Crystal  Symmetry  Functional  Remark  Volume [Å³/atom]  lab value
zircon-type HoVO4  -  r2SCAN, at 300 K with vibrations  -  13.2  volume 12.98 Å³/atom (diffraction)
ZrIr  Pm-3m  OFR2  -  17.6  volume 18.26 Å³/atom (diffraction)
Cs2HgSn3Se8  P212121  PBEsol  -  32.9  volume 33.20 Å³/atom (293 K, diffraction)
fcc Pt  -  HSE06+D3  -  14.6  volume 15.08 Å³/atom (diffraction)
SrBi2O6  P-31m  revPBE+D3  -  16.2  volume 15.77 Å³/atom (diffraction)
Laves phase RbBi2  -  optB86b-vdW  -  36.3  -
monoclinic KClO3  -  rVV10  -  16.8  volume 17.05 Å³/atom (diffraction)
NaSmP2S6  P21/c  OFR2  -  21.6  volume 21.80 Å³/atom (diffraction)
CdI2-type TiCl2  -  BLYP  it relaxed far from the starting structure  44.2  -
chalcopyrite ZnGeP2  I-42d  AM05  -  19.8  volume 20.05 Å³/atom (diffraction)
beta-K2SO4-type Tl2SeO4  -  MS2  it relaxed far from the starting structure  18.8  volume 18.84 Å³/atom (291 K, diffraction)
spinel ZnCr2S4  -  HSE06+D3  D3 may have made this false  17.7  volume 17.78 Å³/atom (diffraction)
cubic perovskite TlMnCl3  Pm-3m  r²SCAN  -  25.0  -
cubic Laves phase YbAl2  -  rVV10  -  20.1  -
LaAl  Cmcm  r²SCAN  -  26.5  -
CaCl2-type CaBr2  Pnnm  revPBE+D3  -  31.8  volume 32.74 Å³/atom (diffraction)